crystal	space group	case	theory	remark	result	expt.
2H-WSe2	P6_3/mmc, #194	-0.8% uniaxial strain along [1-100]	B3PW91	-	calculated direct band gap 2.655 eV	WSe2 (P63/mmc): smallest direct gap = 1.69 eV (as the energy of the A exciton, extrapolated to 0 K, by reflectance contrast spectroscopy, on a flake 20 nm thick)
AlCu2Ni	P2/m, #10	+1% biaxial strain in the (001) plane	DFT (PBE)	-	cell parameter a 4.271 Å; unit cell dimension b 2.757 Å; lattice parameter c 4.339 Å; mass per unit volume 7.175 g/cc; mean nearest-neighbor separation 2.542 Å; shortest bond length from Ni to its first coordination sphere 2.542 Å	-
ordered ZrS0.5Se1.5	P-3m1, #164	P-3m1 order with 25% unlike pairs	GFN1-xTB (tight binding)	doubtful: it relaxed to a cell whose proportions differ from the given one's by over 8%	GH 16.19 GPa; Hill-averaged Young's modulus 42.98 GPa; highest phonon frequency at q = 0 for the cell used in the calculation 254.8 cm^-1; ΔE vs. P3m1 order -0.203 meV/atom	-
SnGe2Se3	P-3m1, #164	+1% biaxial strain in the (0001) plane	DFT (PBEsol)	-	mean atomic volume 23.3 Å^3/atom	-
NaH2N	I-4, #82	-	DFT (PBEsol)	-	mean atomic volume 12.2 Å^3/atom	NaH2N (Fddd): volume = 11.79 Å³/atom (diffraction)
InGaPAs	P3m1	-	PET-OMat-S (machine-learned potential)	-	mean atomic volume 25.1 Å^3/atom	-
SnCdCu2O4	C2/m, #12	+2% biaxial strain in the (001) plane, other dimensions held	PBEsol+U	-	E_strained − E_unstrained 10.43 meV/atom; ⟨σ∥⟩ (tension positive) 6.032 GPa	-
Fe2Ni	I4/mmm, #139	-	MEAM (force field)	-	softest optical mode frequency at q = 0 (negative if unstable) 166.8 cm^-1	-